At the DFT-PBE level, Ti2Co3AlSn (#160) shows a cell volume per atom of 14 Å3/atom.

According to DFT-PBE, Tl2TeS2 (#58) has a D_calc of 6.85 g/cc, an energy relative to competing phases of 29 meV atom⁻¹ and a cohesive energy Ec of 2.72 eV/atom.

According to DFT (r2SCAN), InCr3Se2S4 (#44) has a cell volume per atom of 20 Å3/atom.

At the DFT (r2SCAN) level, Na3Zn2IrO6 (#12) (remark: the magnetic order is undecided) shows a net spin moment of 0.0 Bohr magnetons per atom.

According to DFT (r2SCAN), Li2PdC2 (#164) has a cell volume per atom of 13 Å3/atom.

At the DFT (r2SCAN) level, CsCl-type ScPd shows an E_f of -0.9 eV/atom. Experiment gives it a formation enthalpy of -179 kJ/mol.

At the r2SCAN+U level, KCrI2F2 (#189) shows a largest local moment of 2.48 μB, a magnetization of 0.00 T and a FM stabilisation energy against the most favourable competing order of -15 meV per magnetic atom.

At the DFT (r2SCAN) level, pyrite-type PdAs2 shows a cell volume per atom of 18 Å3/atom. In experiments on PdAs2 (Pa-3), the volume is 17.81 Å³/atom (diffraction).

At the PBEsol+DMFT at 600 K with a fixed double counting, paramagnetic level, ScHfFe4 (#216) (double counting: fixed, kelvin: 600) shows a gap in the paramagnetic DMFT spectral function of 0.0 eV, a m*/m_DFT from DMFT of 2.1, an electronic specific heat coefficient γ per formula unit from dynamical mean-field theory of 37.7 mJ/(mol K²), a largest persistent on-site moment along one axis in the paramagnetic DMFT solution of 0.9 μB and a largest DMFT instantaneous local moment m_inst along the spin quantisation axis of 2.00 μB.

At the DFT (r2SCAN) level, MnFe (#123) shows a cell volume per atom of 13 Å3/atom.

At the r2SCAN+U level, Li3Ni2RhO6 (#5) shows a largest local moment of 1.61 μB, a magnetization of 0.22 T and an absolute DOS spin polarization at EF of 100 %.

At the r2SCAN+D4 level, Cl4O3 (#1) shows a cell volume per atom of 25 Å3/atom.

According to DFT (r2SCAN), Cu2ZrCl6 (#148) has a modulus of rigidity of 9 GPa and a Young's modulus E of 23 GPa.

According to r2SCAN+U, Li2CoO3 (#36) has a D_calc of 3.14 g/cc and an energy relative to competing phases of 131 meV atom⁻¹.

At the DFT (r2SCAN) level, NiAs-type TiTe (spin-restricted) shows a bulk elastic modulus of 90 GPa.

At the DFT (r2SCAN) level, NaBiO2 (P21/c) shows a computed band-gap energy of 3.4 eV.

According to DFT (r2SCAN), BaCo2Al9 (#191) has an E_f of -0.4 eV/atom.

According to DFT-PBE, RbEuGdF6 (#147) has a D_calc of 5.46 g/cc, an energy relative to competing phases of 53 meV atom⁻¹ and a cohesive energy Ec of 5.11 eV/atom.

At the hybrid DFT (HSE06) level, MgIn2Te4 (#166) shows a computed minimum direct band gap of 0.96 eV.

At the r2SCAN+U level, ZnVCl4 (Pmc21) shows a cell volume per atom of 24 Å3/atom.

According to hybrid DFT (HSE06), Rb(ClO4)He (#216) has a computed band-gap energy of 8.1 eV.

At the DFT (r2SCAN) level, GdHS (#194) shows a bulk elastic modulus of 93 GPa.

According to DFT (r2SCAN), Be2PH (#166) has a D_calc of 1.72 g/cc, an energy relative to competing phases of 112 meV atom⁻¹ and a cohesive energy Ec of 3.46 eV/atom.

At the DFT (r2SCAN) level, LiCoBe4 (F-43m) (no spin) shows an E_f of 0.0 eV/atom.

At the r2SCAN with spin-orbit coupling level, PdICl (#7) shows a spin splitting at the top of the valence band with the r2SCAN meta-GGA of 42 meV, a r2SCAN-calculated Rashba SOC parameter α of the VB edge of 0.42 eV Å, a uniaxial share of the spin texture around the valence band maximum, calculated with r2SCAN of 83 %, an overall uniaxial spin fraction at the valence band maximum in r²SCAN of 82 % and a CBM spin splitting (r2SCAN) of 21 meV.

At the DFT (r2SCAN) level, Co3Ga2Al (#123) shows a net spin moment of 0.0 Bohr magnetons per atom.

At the r2SCAN+rVV10 level, K11Nb11V6O48 (#164) shows a computed minimum direct band gap of 2.09 eV.

At the DFT-PBE level, CsCl-type CaHg shows a cell volume per atom of 27 Å3/atom.

According to r2SCAN+U, MnFeO(PO4) (#15) has a cell volume per atom of 11 Å3/atom.

According to r2SCANh, HfTiO4 (#13) has an E_f of -3.6 eV/atom. Experiment gives HfTiO4 (orthorhombic alpha-PbO2 type, disordered, Pbcn) a formation enthalpy of -2034 kJ/mol, or -3.513 eV/atom (powder, 298 K, oxide-melt solution calorimetry with tabulated oxide enthalpies).

According to hybrid DFT (HSE06), KYTa2O7 (#119) has a net spin moment of 0.0 Bohr magnetons per atom.

According to r2SCAN+U, NiCoFeO4 (#91) has a net spin moment of 0.4 Bohr magnetons per atom.